Simulation summary

## hexagonal close-packed lutetium, +3% equibiaxial strain in (0001)
DFT (r2SCAN) results
remark: doubtful
energy relative to the unstrained structure: 15.32 meV per atom

## hcp Ru in P63/mmc, -3.6% biaxial strain in the (11-20) plane
EAM (force field) results
remark: without LO-TO splitting
highest-frequency Γ mode without LO–TO splitting: 270 cm^-1

## Ti₂CdSi in I4/mmm
DFT (PBE) results
remark: doubtful: it includes the strain energy of another functional's geometry
enthalpy of formation: -0.22 eV per atom

## cubic potassium antimonide, external pressure of 4 GPa
HSE06@PBE results
calculated Eg (direct): 2.688 eV
experiment: K3Sb (cubic, Fm-3m): band gap = 1.4 eV (p-type)

## TiO2(B) in C2/m, +0.8% biaxial strain in the (001) plane
DFT (PBEsol) results
remark: doubtful
directional harmonic mean hole mass ⟨1/mh*⟩⁻¹: 3.828 m_0
experiment: unstrained TiO2 (anatase, I41/amd): hole mass = 0.8 m_e (298 K)

## antimony tritelluride in Pnma
BLYP+D3(BJ) results
directional harmonic mean hole mass ⟨1/mh*⟩⁻¹: 0.744 m_0
experiment: Sb2Te3 (R-3m): hole mass = 0.34 m_e (lower valence band, pocket principal axis m2)

## Ca₄Mn₆WO₁₆ in Fmm2
PBE+U results
calculated E_CBM − E_VBM over the mesh k-points only (may exceed the true Eg, taken as 0 if below 0.1 eV): 0.77 eV

## LaLuAl₂O₆ in Imm2, -1.5% equibiaxial strain in (100)
DFT (PBEsol) results
V/N: 10.2 Å^3/atom

## CsPbCl3 in I4/mcm
DFT (PBEsol) results
density ρ: 4.322 g/cm^3
mean NN distance: 2.970 angstrom
lattice parameter along the a axis: 7.767 angstrom
cell parameter along the c axis: 11.37 angstrom
smallest separation between any lead atom and another atom: 2.834 angstrom
experiment: CsPbCl3 (cubic perovskite, Pm-3m): density = 4.168 g/cm³ (323 K, X-ray density)

## GeSi₂N₄ in Cc, +1.6% axial strain in the [100] direction
DFT (LDA) results
calculated Eg (direct): 3.298 eV

## Ti₂N₂Se in Cmc2₁
SevenNet-l3i5+D3(BJ) (machine-learned potential) results
remark: without LO-TO splitting
highest-frequency Γ mode without LO–TO splitting: 791 cm^-1

## In₄Si₃O₁₂ in I4̄3d
DFT (PBEsol) results
calculated Eg: 1.36 eV

## Ba2VNbO6 in P4/mmm
MS2 results
remark: doubtful
maximum atom-resolved spin moment: 1.608 Bohr magnetons

## magnesium germanium nitride in P3m1, -0.5% equibiaxial strain in (0001)
DFT (PBE) results
lattice parameter along the a axis: 3.228 angstrom
cell parameter along the c axis: 5.421 angstrom
density ρ: 4.242 g/cm^3
mean NN distance: 1.889 angstrom
shortest center-to-vertex distance in the N coordination polyhedron: 1.773 angstrom
first-shell N bond distance (max.): 2.168 angstrom
experiment: unstrained MgGeN2 (Pna21): density = 4.41 g/cm³ (X-ray density, X-ray powder diffraction)

## carbon, 2D form
DFT (PBEsol) results
remark: without LO-TO splitting
highest-frequency Γ mode without LO–TO splitting: 1590 cm^-1

## ZrTi₂VSi₄ in Pmmm, external pressure of 12 GPa
DFT (LDA) results
V/N: 13.3 Å^3/atom

## indium monoselenide, 2D form, in-plane strain: +3%, biaxial
DFT (LDA) results
remark: without LO-TO splitting
highest-frequency Γ mode without LO–TO splitting: 223 cm^-1

## MnBi₂Se₂Te₂, 2D form
DFT (PBE) results
ionization potential: 5.18 eV

## PbSi3CGe3 in Pmm2, +1% biaxial strain in the (100) plane
DFT (PBE) results
density of states within about 0.2 eV of the Fermi energy: 0.196 states/eV per atom

## GeSb2Se4 in I-4m2
DFT (LDA) results
V/N: 25.0 Å^3/atom

## Ti₃Mo₃Si₅ in Cm, external pressure of 6 GPa
DFT (PBEsol) results
density of states within about 0.4 eV of the Fermi energy: 0.650 states/eV per atom

## La2ScAl3O9 in Cmmm, on the lattice of La2YAl3O9
DFT (r2SCAN) results
electron effective mass: 0.98 m_0

## AlB₅N₄Sb₂ in Cm
DFT (r2SCAN) results
V/N: 14.0 Å^3/atom

## Cd3Zn2S5 in R3m, +2% uniaxial strain along [11-20]
DFT (PBE) results
electron effective mass: 0.13 m_0

## ScPb₂NbO₆ in P4/mmm, at the lattice parameters of LuPb₂NbO₆
DFT (PBE) results
calculated Eg (direct): 1.499 eV
experiment: unstrained ScPb2NbO6 (alloy, Pm-3m): band gap = 3.2 eV (optical absorption edge)

## ScVGaAs in Pmn2₁, external pressure of 16 GPa
DFT (PBEsol) results
lattice parameter along the a axis: 3.612 angstrom
lattice constant b: 6.445 angstrom
cell parameter along the c axis: 4.991 angstrom
density ρ: 6.875 g/cm^3
mean NN distance: 2.475 angstrom
first-shell As bond distance (max.): 3.121 angstrom

## AlB₃N₄ in Imm2, external pressure of 1.5 GPa
GFN1-xTB (tight binding) results
V/N: 10.4 Å^3/atom

## B2 SiCo
DFT (PBEsol) results
remark: doubtful: the cell is unstable against strain in DFT
incompressibility: 231 GPa
experiment: SiCo (P213): bulk modulus = 207 GPa

## EuSrHfZrO₆ in F4̄3m, external pressure of 6 GPa
DFT (r2SCAN) results
maximum atom-resolved spin moment: 6.590 Bohr magnetons

## PdAu₄ in C2/m, -3% equibiaxial strain in (010)
DFT (PBEsol) results
remark: doubtful
energy relative to the unstrained structure: 14.20 meV per atom

## 4H-SiC in P63mc, started as P63mc (form 1)
revPBE results
remark: doubtful: it includes the strain energy of another functional's geometry
ΔE relative to the ZB phase: -0.30 meV per atom

## ordered Ba₀.₅Ca₀.₅WS₃ in P4/mmm
DFT (PBEsol) results
enthalpy of formation: -0.94 eV per atom